First-principles data

[r²SCAN+U] Ni3Sc2O6 [C2/m, monoclinic]: mean atomic volume = 10.6 Å3/atom
[r²SCAN+rVV10] CrO3 [Ama2, orthorhombic]: mean atomic volume = 13.7 Å3/atom; vs experiment: volume = 14.71 Å³/atom (diffraction)
[GGA-PBEsol] HfNbMn4 [P63mc]: mean atomic volume = 13.1 Å3/atom
[r²SCAN] EuTiCr3As5 [P3m1, trigonal]: mean atomic volume = 18.7 Å3/atom
[r²SCAN] Ba3Mo2As4 [Pm]: mean atomic volume = 29.6 Å3/atom
[r²SCAN] ZrTiMnFe3 [R3m]: mean atomic volume = 14.3 Å3/atom
[r²SCAN] Rb2K2TiSiF12 [P-3m1, trigonal]: mean atomic volume = 14.8 Å3/atom
[r²SCAN+rVV10] K2NaAs [P63/mmc, hexagonal]: mean atomic volume = 31.6 Å3/atom
[r²SCAN+rVV10] PbAu2O5 [C2/c, monoclinic]: mean atomic volume = 13.4 Å3/atom
[r²SCAN] MoB2O6 [P1, triclinic]: mean atomic volume = 12.3 Å3/atom
[r²SCAN] LaFe2Si2 [I4/mmm, tetragonal]: mean atomic volume = 17.1 Å3/atom
[r²SCAN+rVV10] IrO(AsO4) [P212121]: mean atomic volume = 12.7 Å3/atom
[r²SCAN] BeB10C4 [C2, monoclinic]: mean atomic volume = 7.0 Å3/atom
[r²SCAN] ScInN2 [Pna21]: mean atomic volume = 14.9 Å3/atom
[r²SCAN+U] NaCr3O8 [P21/c, monoclinic]: mean atomic volume = 13.1 Å3/atom
[r²SCAN] CaRuInGe2 [C2/m, monoclinic]: mean atomic volume = 20.9 Å3/atom